{"compound": "HfZr3Ti2N6", "space_group": "Amm2", "system": "-1.5% biaxial strain in the (001) plane", "method": "DFT-r2SCAN", "lattice parameter a [Å]": 4.417, "unit-cell edge length b [Å]": 4.416, "lattice constant c [Å]": 13.56, "density [g/cm³]": 7.934, "⟨dNN⟩ [Å]": 2.182, "shortest bond length from N to its first coordination sphere [Å]": 2.128}
{"compound": "niobium molybdenum sulfide (Nb3MoS8)", "space_group": "Pmm2", "system": "under uniaxial strain of -1% in the [001] direction", "method": "rev-vdW-DF2", "lattice parameter a [Å]": 3.299, "unit-cell edge length b [Å]": 12.17, "lattice constant c [Å]": 5.646, "density [g/cm³]": 4.624, "⟨dNN⟩ [Å]": 2.447, "shortest bond length from Nb to its first coordination sphere [Å]": 2.459}
{"compound": "AlB3N3P", "space_group": "Pmm2", "method": "r2SCAN+D3(BJ)", "lattice parameter a [Å]": 2.789, "unit-cell edge length b [Å]": 6.544, "lattice constant c [Å]": 5.007, "density [g/cm³]": 2.406, "⟨dNN⟩ [Å]": 1.541}
{"compound": "TiSiC2", "space_group": "P3m1", "system": "ε_biax = -0.5% in the (11-20) plane", "method": "DFT-PBEsol", "lattice parameter a [Å]": 3.185, "lattice constant c [Å]": 20.94, "density [g/cm³]": 3.595, "⟨dNN⟩ [Å]": 1.925, "shortest bond length from Ti to its first coordination sphere [Å]": 1.968, "maximum distance from Ti to its first-shell neighbors [Å]": 2.079}
{"compound": "SrNi2S3O9", "space_group": "P21", "method": "PBE+U", "lattice parameter a [Å]": 8.527, "unit-cell edge length b [Å]": 5.062, "lattice constant c [Å]": 10.40, "cell angle beta (conventional cell) [°]": 109.3}
{"compound": "Mo4S3Te5", "space_group": "Pm", "method": "PBE+D3(BJ)", "lattice parameter a [Å]": 6.081, "unit-cell edge length b [Å]": 3.337, "lattice constant c [Å]": 12.81, "density [g/cm³]": 7.148, "⟨dNN⟩ [Å]": 2.559, "cell angle beta (conventional cell) [°]": 91.92}
{"compound": "CrFe2", "space_group": "Fmmm", "method": "DFT-PBEsol", "remark": "not the ground state", "lattice parameter a [Å]": 2.837, "unit-cell edge length b [Å]": 3.897, "lattice constant c [Å]": 11.85, "density [g/cm³]": 8.302, "⟨dNN⟩ [Å]": 2.410}
{"compound": "Ni4SiGe3", "space_group": "Pm", "method": "DFT-PBE", "lattice parameter a [Å]": 5.358, "unit-cell edge length b [Å]": 3.437, "lattice constant c [Å]": 5.804, "density [g/cm³]": 7.468, "⟨dNN⟩ [Å]": 2.339, "cell angle beta (conventional cell) [°]": 90.02}
{"compound": "cesium sodium lithium chloride (CsNaLi2Cl6)", "space_group": "P4/mmm", "system": "4.5 GPa", "method": "DFT-PBEsol", "lattice parameter a [Å]": 4.676, "lattice constant c [Å]": 9.218, "density [g/cm³]": 3.151, "⟨dNN⟩ [Å]": 2.497, "average of the 12 shortest interatomic distances from the Cs site [Å]": 3.440}
{"compound": "tantalum molybdenum carbide (TaMoC2)", "space_group": "P4/mmm", "system": "under uniaxial strain of +1% in the [110] direction", "method": "DFT-PBE", "lattice parameter a [Å]": 3.141, "lattice constant c [Å]": 4.418, "density [g/cm³]": 11.47, "⟨dNN⟩ [Å]": 2.208, "shortest bond length from Ta to its first coordination sphere [Å]": 2.208, "maximum distance from Ta to its first-shell neighbors [Å]": 2.234}
{"compound": "Pd2GeSi", "space_group": "P21", "system": "ε_biax = +3% in the (100) plane", "method": "DFT-PBEsol", "lattice parameter a [Å]": 4.794, "unit-cell edge length b [Å]": 4.847, "lattice constant c [Å]": 5.308, "density [g/cm³]": 8.484, "⟨dNN⟩ [Å]": 2.484, "shortest bond length from Pd to its first coordination sphere [Å]": 2.447}
{"compound": "Hf3Nb3Al2C4", "space_group": "P-3m1", "system": "+1.5% uniaxial strain along [0001]", "method": "DFT-PBE", "lattice parameter a [Å]": 3.204, "lattice constant c [Å]": 19.67, "density [g/cm³]": 8.701, "⟨dNN⟩ [Å]": 2.343, "shortest bond length from Nb to its first coordination sphere [Å]": 2.189, "maximum distance from Nb to its first-shell neighbors [Å]": 2.275}
{"compound": "intermetallic NbRu2", "space_group": "Fd-3m", "method": "DFT-PBE", "lattice parameter a [Å]": 7.203, "density [g/cm³]": 10.49, "⟨dNN⟩ [Å]": 2.693}
{"compound": "Si2GeP4", "space_group": "P21/m", "method": "DFT-r2SCAN", "lattice parameter a [Å]": 9.777, "unit-cell edge length b [Å]": 3.687, "lattice constant c [Å]": 9.820, "density [g/cm³]": 2.714, "⟨dNN⟩ [Å]": 2.242, "cell angle beta (conventional cell) [°]": 119.1}
{"compound": "strontium aluminum zirconium oxide (SrAl2ZrO6)", "space_group": "P4/mmm", "system": "6 GPa", "method": "DFT-r2SCAN", "lattice parameter a [Å]": 3.653, "lattice constant c [Å]": 7.310, "density [g/cm³]": 5.599, "⟨dNN⟩ [Å]": 1.964, "shortest bond length from Al to its first coordination sphere [Å]": 1.808, "maximum distance from Al to its first-shell neighbors [Å]": 1.847}
{"compound": "HfZrTi2Mo2N6", "space_group": "Pm", "system": "ε_biax = +1% in the (001) plane", "method": "DFT-r2SCAN", "lattice parameter a [Å]": 5.472, "unit-cell edge length b [Å]": 3.099, "lattice constant c [Å]": 7.581, "density [g/cm³]": 8.288, "⟨dNN⟩ [Å]": 2.118, "shortest bond length from Zr to its first coordination sphere [Å]": 2.178}
{"compound": "barium titanium tin oxide (Ba2TiSnO6)", "space_group": "P4/mmm", "method": "DFT-PBEsol", "lattice parameter a [Å]": 4.060, "lattice constant c [Å]": 8.086, "density [g/cm³]": 6.694, "⟨dNN⟩ [Å]": 2.164}
{"compound": "rocksalt RbCl", "space_group": "Fm-3m", "system": "0.5 GPa", "observed": "RbCl (Fm-3m) at ambient pressure: a = 6.59 Å (293 K); RbCl (halite type, Fm-3m) at ambient pressure: density = 2.8 g/cm³", "method": "DFT-r2SCAN", "lattice parameter a [Å]": 6.551, "density [g/cm³]": 2.857, "⟨dNN⟩ [Å]": 3.275, "shortest bond length from Cl to its first coordination sphere [Å]": 3.275, "maximum distance from Cl to its first-shell neighbors [Å]": 3.275, "ΔV/V [%]": -2.714}
{"compound": "Co4SiGe3", "space_group": "R3", "system": "ε_biax = -1% in the (0001) plane", "method": "DFT-PBEsol", "lattice parameter a [Å]": 6.351, "lattice constant c [Å]": 7.855, "density [g/cm³]": 8.747, "⟨dNN⟩ [Å]": 2.332, "shortest bond length from Co to its first coordination sphere [Å]": 2.324, "maximum distance from Co to its first-shell neighbors [Å]": 2.801}
{"compound": "magnesium zinc oxide (Mg2Zn3O5)", "space_group": "Imm2", "method": "DFT-PBEsol", "lattice parameter a [Å]": 3.244, "unit-cell edge length b [Å]": 16.18, "lattice constant c [Å]": 4.516, "density [g/cm³]": 4.552, "⟨dNN⟩ [Å]": 1.970, "shortest bond length from Mg to its first coordination sphere [Å]": 1.965}
{"compound": "intermetallic Fe4Co", "space_group": "Fmmm", "system": "under uniaxial strain of +2% in the [010] direction", "method": "DFT-PBE", "lattice parameter a [Å]": 2.814, "unit-cell edge length b [Å]": 4.100, "lattice constant c [Å]": 20.09, "density [g/cm³]": 8.089, "⟨dNN⟩ [Å]": 2.448, "shortest bond length from Co to its first coordination sphere [Å]": 2.440}
{"compound": "strontium tin ruthenium oxide (Sr2SnRuO6)", "space_group": "I4/m", "method": "DFT-PBEsol", "lattice parameter a [Å]": 5.579, "lattice constant c [Å]": 8.101, "density [g/cm³]": 6.467, "⟨dNN⟩ [Å]": 2.106}
{"compound": "PbCdSeTe", "space_group": "R3m", "method": "DFT-PBE", "lattice parameter a [Å]": 4.364, "lattice constant c [Å]": 21.29, "density [g/cm³]": 7.465, "⟨dNN⟩ [Å]": 3.008, "shortest bond length from Te to its first coordination sphere [Å]": 3.056, "maximum distance from Te to its first-shell neighbors [Å]": 3.242}
{"compound": "CuAlSSe", "space_group": "R3m", "system": "ε_biax = -0.75% in the (11-20) plane", "method": "DFT-PBE", "lattice parameter a [Å]": 3.865, "lattice constant c [Å]": 19.12, "density [g/cm³]": 4.036, "⟨dNN⟩ [Å]": 2.281, "shortest bond length from Se to its first coordination sphere [Å]": 2.486, "maximum distance from Se to its first-shell neighbors [Å]": 2.494}
{"compound": "AlBN2", "space_group": "P3m1", "system": "3 GPa", "method": "PBE+D3(BJ)", "lattice parameter a [Å]": 2.680, "lattice constant c [Å]": 19.82, "density [g/cm³]": 2.658, "⟨dNN⟩ [Å]": 1.682, "shortest bond length from B to its first coordination sphere [Å]": 1.547, "maximum distance from B to its first-shell neighbors [Å]": 1.582}
{"compound": "tungsten molybdenum aluminum nitride (WMo2AlN4)", "space_group": "Cm", "system": "ε_biax = +2.25% in the (001) plane", "method": "DFT-PBE", "lattice parameter a [Å]": 12.60, "unit-cell edge length b [Å]": 3.156, "lattice constant c [Å]": 5.777, "density [g/cm³]": 7.379, "⟨dNN⟩ [Å]": 1.949, "shortest bond length from Mo to its first coordination sphere [Å]": 1.999}
{"compound": "NbMo3C2N2", "space_group": "P3m1", "method": "DFT-PBEsol", "lattice parameter a [Å]": 2.890, "lattice constant c [Å]": 11.36, "density [g/cm³]": 8.748, "⟨dNN⟩ [Å]": 2.170, "shortest bond length from C to its first coordination sphere [Å]": 2.148, "maximum distance from C to its first-shell neighbors [Å]": 2.234}
{"compound": "barium vanadium iridium oxide (Ba2VIrO6)", "space_group": "Fm-3m", "method": "PBE+U", "lattice parameter a [Å]": 8.014}
{"compound": "ilmenite-type MgTiO3", "system": "3 GPa", "observed": "MgTiO3 (geikielite, R-3) at ambient pressure: density = 3.976 g/cm³ (single crystal, natural mineral, may contain a little Fe, specific gravity); MgTiO3 (ilmenite, R-3) at ambient pressure: a = 5.054, c = 13.898 Å (ceramic, hexagonal setting, X-ray diffraction)", "method": "DFT-PBEsol", "lattice parameter a [Å]": 5.029, "lattice constant c [Å]": 13.76, "density [g/cm³]": 3.973, "⟨dNN⟩ [Å]": 1.893, "shortest bond length from Ti to its first coordination sphere [Å]": 1.858, "maximum distance from Ti to its first-shell neighbors [Å]": 2.084}
{"compound": "cesium lithium iron oxide (CsLi7Fe2O6)", "space_group": "C2/m", "method": "PBE+U", "lattice parameter a [Å]": 9.999, "unit-cell edge length b [Å]": 3.654, "lattice constant c [Å]": 11.78, "cell angle beta (conventional cell) [°]": 90.30}
{"compound": "Ge3Si3N8", "space_group": "Pm", "system": "under uniaxial strain of +1% in the [100] direction", "method": "DFT-PBE", "lattice parameter a [Å]": 7.951, "unit-cell edge length b [Å]": 3.014, "lattice constant c [Å]": 7.896, "density [g/cm³]": 4.208, "⟨dNN⟩ [Å]": 1.782, "shortest bond length from Si to its first coordination sphere [Å]": 1.742}
{"compound": "intermetallic TbCo4Ga", "space_group": "P6/mmm", "method": "DFT-PBE", "lattice parameter a [Å]": 8.584, "lattice constant c [Å]": 4.007}